First-principles data

TaCa2O3 (No. 12)
functional: PET-OMat-S (machine-learned potential)
cell volume per atom: 12.4 A^3/atom

platinum silicide (No. 12)
functional: r2SCAN+SOC
cell volume per atom: 15.7 A^3/atom
observed: PtSi (Pnma): volume = 14.95 Å³/atom (diffraction)

AlGaZn2La (No. 44), under an applied pressure of 2 GPa
functional: PET-OMat-S (machine-learned potential)
cell volume per atom: 19.5 A^3/atom

ordered Ba0.5Sr0.5HfO3 (No. 123)
functional: SevenNet-l3i5+D3(BJ) (machine-learned potential)
cell volume per atom: 14.3 A^3/atom

La3NbO7 (Cmcm)
functional: DFT (r2SCAN)
cell volume per atom: 14.9 A^3/atom
observed: volume = 15.01 Å³/atom (diffraction)

PtPd2CoTe6 (No. 148)
functional: DFT (r2SCAN)
cell volume per atom: 23.2 A^3/atom

Pt3NiZn (Cmcm), spins ferromagnetic
functional: DFT-PBEsol
cell volume per atom: 13.7 A^3/atom

CdMnO3 (I4/mcm)
functional: DFT-PBEsol
remark: not the ground state
cell volume per atom: 10.2 A^3/atom